DFT results

Compound, Space group, Theory, Volume [Å³/atom], lab value
SnAsPS, "Pmn21, No. 31", r2SCAN+rVV10, 23, -
Cr3AlSi5, "C2, No. 5", DFT-r2SCAN, 12, -
MoSi, "P4/nmm, No. 129", DFT-r2SCAN, 14, -
CuScIn2Cl6, "Fm-3m, No. 225", DFT-r2SCAN, 25, -
BiScBr6, "R3, No. 146", r2SCAN+rVV10, 33, -
Li4H3(OH), R3m, r2SCAN+rVV10, 8, -
Ce2Ni2Sn, "Immm, No. 71", DFT-r2SCAN, 21, -
LiGaO2, "Fd-3m, No. 227", DFT-r2SCAN, 9, LiGaO2 (Pna21): volume 10.75 Å³/atom (diffraction)